HSEsol run on Ca3SeS2 [No. 139] finished: formation enthalpy = -2.3 eV/atom
DFT-r2SCAN run on Cs2Co3Se4 [No. 72] finished: density = 5.04 g/cm^3, E_compound − E_competing phases = -53 meV per atom, cohesive energy = 3.60 eV/atom
DFT-r2SCAN run on LiAlOs2O8 [No. 65] finished: density = 7.44 g/cm^3, cohesive energy = 5.35 eV/atom, electronic density of states at the Fermi level N(E_F) = 0.17 per eV per atom
r2SCAN+rVV10 run on YO(OH) (yttrium oxyhydroxide) [No. 29] finished: volume per atom = 11 Å^3/atom
DFT-PBE run on CsLiBi2S4 [No. 63] finished: density = 5.27 g/cm^3, E_compound − E_competing phases = 6 meV per atom, cohesive energy = 3.23 eV/atom
r2SCAN+rVV10 run on Li2CoBr2Cl2 [Pm] finished: maximum local magnetic moment = 2.59 μB, J_s = 0.00 T, FM stabilisation energy against the most favourable competing order = -18 meV per magnetic atom
DFT-HSE06 run on LiErO2 [I41/amd] (remark: 4f levels left out) finished: calculated bandgap = 6.0 eV
PBE force theorem, Monte Carlo run on infinite-layer SrFeO2, transition: Néel finished: force-theorem Neel temperature = 720 K; vs experiment: Néel temperature = 473 K (by neutron diffraction and Mössbauer spectroscopy, on a powder)
DFT-PBE run on SrRu2O6 [No. 162] finished: formation enthalpy = -1.5 eV/atom
DFT-HSE06 run on Li5SrMgN3 [R3m] finished: calculated E_g (direct) = 2.99 eV
r2SCAN+rVV10 run on KLiSc2Se4 [Cmcm] finished: formation enthalpy = -1.8 eV/atom
r2SCAN+D3 run on MgC2O4·2H2O [No. 70] finished: formation enthalpy = -1.5 eV/atom
DFT-r2SCAN run on FeCo2Ni [No. 82] finished: calculated bandgap = 0.0 eV
DFT-r2SCAN run on GePO2F5 [No. 5] finished: formation enthalpy = -2.5 eV/atom
r2SCAN+U+rVV10 run on Li2MoO3 (lithium molybdate(IV)) [No. 2] finished: formation enthalpy = -2.2 eV/atom
r2SCAN+U+rVV10 fit to orders run on Rb2MnCl4 (rubidium tetrachloromanganate(II)) [No. 139] finished: spin-wave bandwidth (total-energy mapping method) = 13 meV, Weiss temperature θ from a fit to spin-configuration energies = -135 K, spin-wave speed c from a spin model fitted to the energies of magnetic orderings = 6.8 km/s